According to r2SCAN, InGa3PSb3 (Amm2) has a V/N of 28.2 Å³/atom. At the r²SCAN+rVV10 level, H<sub>4</sub>I<sub>3</sub>NSn (R3) shows a V/N of 26.7 Å³/atom. According to r2SCAN, C<sub>2</sub>NaPdRb (P3m1) has a V/N of 23.2 Å³/atom. According to r²SCAN+rVV10, CoO<sub>6</sub>P<sub>2</sub> (P-31m) (remark: not the ground state) has a V/N of 8.6 Å³/atom. In experiments on CoO6P2 (C2/c), the volume is 11.84 Å³/atom (diffraction). At the r²SCAN+rVV10 level, Rh<sub>2</sub>Ta<sub>5</sub> (I4/mmm) shows a V/N of 16.7 Å³/atom. At the GFN1-xTB (tight binding) level, zincblende GeSn ((110) biaxial strain, ε = -0.75%) shows a V/N of 28.1 Å³/atom. According to rVV10, Hf3MoSe5Te3 (P3m1) has a V/N of 26.5 Å³/atom. According to rVV10, In<sub>2</sub>O<sub>4</sub>Zn (R3m) has a V/N of 13.7 Å³/atom. At the PET-OMat-S+D3(BJ) (machine-learned potential) level, AgS<sub>2</sub>Y (P2/m) shows a V/N of 22.1 Å³/atom. According to r2SCAN, IrPt<sub>5</sub> (P4/mmm) has a V/N of 15.1 Å³/atom. At the MS-PBEl level, HfO<sub>7</sub>Si<sub>2</sub>Sn (C2) shows a V/N of 12.9 Å³/atom. According to LDA, In4AlP3Sb2 (Imm2) has a V/N of 27.1 Å³/atom.